CuCrO2 [C2/m] by DFT (PBEsol) => V/N 10.5 Å^3/atom; vs observed: CuCrO2 (R-3m): volume 10.91 Å³/atom (diffraction)
W2VCN2 [Amm2] by r2SCAN meta-GGA => V/N 9.8 Å^3/atom
B2 YMg [Pm-3m] by DFT (PBEsol) => V/N 26.5 Å^3/atom; vs observed: volume 27.20 Å³/atom (diffraction)
AgScRb2Cl6 [P4/mmm] by DFT (PBEsol) => V/N 27.2 Å^3/atom